Computed values

| Formula | Symmetry | Case | Method | Remark | Result | experimental value |
|---|---|---|---|---|---|---|
| double perovskite strontium magnesium molybdate | I4/m | uniaxial [100] strain of -1.2% | HSEsol | - | calculated energy band gap 3.57 eV | unstrained Sr2MgMoO6 (I4/m): band gap 2.7 eV (powder, diffuse reflectance) |
| Cd2 Hg2 Te5 Zn1 | R3m | - | DFT (r2SCAN) | - | atomic volume 34.0 Å³/atom | - |
| Al3 As1 Ga3 P5 | Pmm2 | - | DFT (PBE) | without LO-TO splitting | ω_max(Γ) 440 cm^-1 | - |
| Cu2 Ge1 Li4 Sb1 | P-4m2 | biaxial ε∥ = +3.6%, (100) plane | DFT (PBEsol) | - | DOS near EF (about ±0.2 eV) 0.209 states/eV per atom | - |